Simulation summary

Compound; Symmetry; measured; Functional; Formation energy [eV per atom]
LiBaF3; Pm-3m; -; DFT (PBE); -3.49
Dy2S3; Pnma; -; hybrid DFT (HSE06); -2.30
L21 GaTiNi2; -; formation enthalpy -170 kJ/mol (298 K, direct reaction calorimetry); OFR2; -0.55
cerussite (PbCO3); -; formation enthalpy -699.6 kJ/mol (orthorhombic, 298 K); r2SCAN, corrected for spin-orbit coupling; -1.42
TaMn2; P63/mmc; formation enthalpy -43.51 kJ/mol, or -0.1503 eV/atom (C14 Laves, MgZn2-type, high-temperature direct synthesis calorimetry); DFT (PBEsol); -0.22
Ca12Al14O33 (calcium aluminum oxide); I-4, tetragonal; Ca12Al14O33 (I-43d): formation enthalpy -4617 kcal/mol (298 K); optB88-vdW; -3.33
Zn2MoO7Se; P2_1, monoclinic; -; vdW-DF2; -1.70
ZnMoO4; P-1; formation enthalpy -1139.7 kJ/mol; DFT (r2SCAN); -1.98
Na2WO4 (sodium tungsten oxide); Fd-3m, cubic; formation enthalpy -1547 kJ/mol; PBE+U; -2.25
Cu2SnS3; Cc; formation enthalpy -264 kJ/mol (from its formation enthalpy from sulphides); r2SCANh; -0.45
1T-HfTe2; -; -; r2SCAN+rVV10; -0.98
B2 ZrCo; Pm-3m; formation enthalpy -71.6 kJ/mol (298 K, direct synthesis calorimetry); r2SCANh; -0.39
layered LiCoO2; R-3m; formation enthalpy -679.6 kJ/mol (powder, 300 K); rev-vdW-DF2; -1.65
LaOs4Sb12; Im-3; -; r2SCAN, corrected for spin-orbit coupling; -0.25
rock-salt KCl; Fm-3m; formation enthalpy -436.5 kJ/mol (298 K); revTPSS; -2.02
ordered Ba0.6Sr0.4TiO3; C2/m, monoclinic; -; DFT (PBE); -3.11
C15 HfCo2; Fd-3m; formation enthalpy -118.2 kJ/mol (298 K, direct synthesis calorimetry); revTPSS; -0.37
Tl2O3 (thallium oxide); Ia-3, cubic; formation enthalpy -390 kJ/mol, or -0.808 eV/atom (298 K); B3LYP; -0.61
FeB-type TiSi; Pnma, orthorhombic; formation enthalpy -143 kJ/mol (mass spectrometry); PET-OMat (a learned potential that was trained on PBE), at its own relaxed structure and not DFT's; -0.77
LiBa4Ga5Se12; P-421c; -; DFT (r2SCAN); -1.44
orthorhombic perovskite ZrSrO3; Pnma, orthorhombic; formation enthalpy -1767.3 kJ/mol (298 K); RPBE; -3.11
SnTi2C MAX phase; -; -; rVV10; -0.66
Mn2O3 (manganese oxide); Pbca, orthorhombic; formation enthalpy -958 kJ/mol (orthorhombic); vdW-DF2; -1.98
orthorhombic BaI2; Pnma, orthorhombic; formation enthalpy -2.08 eV/atom (298 K); optB86b-vdW; -1.88